Simulation summary

DFT-PBEsol gives trigonal In₄Bi [P3̄m1, no. 164] (+0.8% uniaxial strain along [1-100]) (remark: without LO-TO splitting) a highest optical phonon frequency at Γ of 117 cm-1.

DFT-PBEsol gives cubic HfAg₂In [F4̄3m, no. 216] (remark: without LO-TO splitting) a highest optical phonon frequency at Γ of 158 cm-1.

DFT (r2SCAN) gives tetragonal HgTe [P4₂/mnm, no. 136] (+1.5% biaxial strain in the (001) plane, other dimensions held) (remark: without LO-TO splitting) a highest optical phonon frequency at Γ of 129 cm-1. In experiments on HgTe (zinc blende, F-43m), the highest zone-centre phonon is 116 cm⁻¹ (film, 1.5 K, resonant Raman scattering).

r²SCAN+D3(BJ)-ATM gives monoclinic Sc₂Hf₂O₇ [C2/m, no. 12] (remark: without LO-TO splitting) a highest optical phonon frequency at Γ of 930 cm-1.

PET-OMAD-S (machine-learned potential) gives orthorhombic ordered CGe₀.₅Si₃.₅ [Imm2, no. 44] (remark: without LO-TO splitting) a highest optical phonon frequency at Γ of 621 cm-1.

SevenNet-0 (machine-learned potential) predicts that tetragonal Hf₂Nb₂CN₃ [P4/mmm, no. 123] (remark: without LO-TO splitting) has a highest optical phonon frequency at Γ of 457 cm-1.

DFT-PBEsol predicts that monoclinic Ti₂VMoC₄ [P2/m, no. 10] (remark: without LO-TO splitting) has a highest optical phonon frequency at Γ of 763 cm-1.

DFT-PBEsol predicts that orthorhombic Ba₃Sr₄O₇ [Immm, no. 71] (-3.6% uniaxial strain along [001]) (remark: without LO-TO splitting) has a highest optical phonon frequency at Γ of 440 cm-1.

HSE12 gives tetragonal Sr₂PdCuN [P4/mmm, no. 123] (remark: without LO-TO splitting) a highest optical phonon frequency at Γ of 613 cm-1.

DFT-PBEsol predicts that monoclinic La₃YIn₄S₁₂ [Pm, no. 6] (remark: without LO-TO splitting) has a highest optical phonon frequency at Γ of 319 cm-1.

DFT-PBEsol predicts that orthorhombic SrVNO₂ [Ima2, no. 46] (on the lattice of SrNbNO2) (remark: without LO-TO splitting) has a highest optical phonon frequency at Γ of 905 cm-1.

SevenNet-0 (machine-learned potential) predicts that CaAlAsO [P63mc] (remark: without LO-TO splitting) has a highest optical phonon frequency at Γ of 696 cm-1.

DFT (r2SCAN) gives tetragonal ordered AlAs₀.₂Sb₀.₈ [I4̄, no. 82] (at 0.5 GPa) (remark: without LO-TO splitting) a highest optical phonon frequency at Γ of 333 cm-1.

hybrid DFT (HSE06) gives D03 Cu₃Al (remark: without LO-TO splitting) a highest optical phonon frequency at Γ of 281 cm-1.

DFT-PBEsol gives Bi2WO6 [Aea2] (at 4 GPa) (remark: without LO-TO splitting) a highest optical phonon frequency at Γ of 1001 cm-1. In experiments on Bi2WO6 (orthorhombic Aurivillius, Pca21) at ambient pressure, the highest zone-centre phonon is 816 cm⁻¹ (powder, 300 K, Raman).

SevenNet-0 (machine-learned potential) gives tetragonal Ca₃LaFe₄C₄ [I4mm, no. 107] (remark: without LO-TO splitting) a highest optical phonon frequency at Γ of 480 cm-1.

DFT-PBEsol gives AuMgBi [R-3m] (remark: without LO-TO splitting) a highest optical phonon frequency at Γ of 236 cm-1.

DFT (r2SCAN) gives In5P3As2 [Imm2] (remark: without LO-TO splitting) a highest optical phonon frequency at Γ of 327 cm-1.

DFT (r2SCAN) gives rhombohedral GaAlO₃ [R32, no. 155] (remark: without LO-TO splitting) a highest optical phonon frequency at Γ of 727 cm-1.

HSEsol predicts that tetragonal MnFe₂Ni [P4/mmm, no. 123] (at 2.5 GPa) (remark: without LO-TO splitting) has a highest optical phonon frequency at Γ of 309 cm-1.

DFT-PBEsol predicts that Zr3Ta3SiAs2 [P-62m] (remark: without LO-TO splitting) has a highest optical phonon frequency at Γ of 449 cm-1.

DFT-PBEsol gives monoclinic Au₄AgIn [C2/m, no. 12] (-0.8% uniaxial strain along [001]) (remark: without LO-TO splitting) a highest optical phonon frequency at Γ of 161 cm-1.

HSE06+D3(BJ) gives monoclinic SeO₂ [C2/c, no. 15] (remark: doubtful: it relaxed to a cell whose proportions differ from the given one's by over 8%; without LO-TO splitting) a highest optical phonon frequency at Γ of 795 cm-1.

DFT (r2SCAN) gives triclinic CuV₂O₆ [P1̄, no. 2] (-1% uniaxial strain along [001]) (remark: without LO-TO splitting) a highest optical phonon frequency at Γ of 958 cm-1.